{"compound": "Ba2ZnTeO6", "space_group": "Fm-3m", "method": "PET-OMAD-S (machine-learned potential)", "volume [Å³ per atom]": 13.7}
{"compound": "AuGa2", "space_group": "Fm-3m", "method": "r²SCAN", "remark": "without LO-TO splitting", "highest zone-center phonon [cm⁻¹]": 149}
{"compound": "rocksalt lead monosulfide", "method": "r²SCAN", "volume [Å³ per atom]": 26.6, "measured": "volume 26.06 Å³/atom (250 K, diffraction)"}
{"compound": "Al1 Ba1 Ge1 H1", "space_group": "P3m1, #156", "system": "+2% biaxial strain in the (0001) plane", "method": "r²SCAN", "volume [Å³ per atom]": 22.1, "measured": "unstrained Al1 Ba1 Ge1 H1 (P3m1): volume 21.32 Å³/atom (300 K, diffraction)"}
{"compound": "AlSb", "space_group": "F-43m", "system": "+3% uniaxial strain along [110], other dimensions held", "method": "GGA-PBEsol", "energy relative to the unstrained cell [meV/atom]": 7.458, "uniaxial stress, positive in tension [GPa]": 2.757}
{"compound": "quartz (silicon(IV) oxide)", "space_group": "P3_121, #152", "system": "+3% biaxial strain in the (0001) plane", "method": "GGA-PBEsol", "lattice constant a [Å]": 5.107, "lattice constant c [Å]": 5.436, "density [g/cm³]": 2.438, "mean distance to the nearest neighbour [Å]": 1.622, "shortest distance from O to its first shell of neighbours [Å]": 1.622, "longest distance from O to its first shell of neighbours [Å]": 1.623, "measured": "unstrained SiO2 (quartz, P3121): density 2.648 g/cm³ (single crystal, 298 K); unstrained SiO2 (α-quartz, P3121): a = 4.91, c = 5.41 Å"}
{"compound": "molybdenum dihydride", "space_group": "Fm-3m, #225", "method": "GGA-PBEsol", "volume [Å³ per atom]": 6.9}
{"compound": "α-NaFeO2-type sodium indate", "system": "on the lattice of CuInO2", "method": "GGA-PBEsol", "mean distance to the nearest neighbour [Å]": 1.985, "mean distance from the Na site to its 2 nearest neighbours [Å]": 1.935}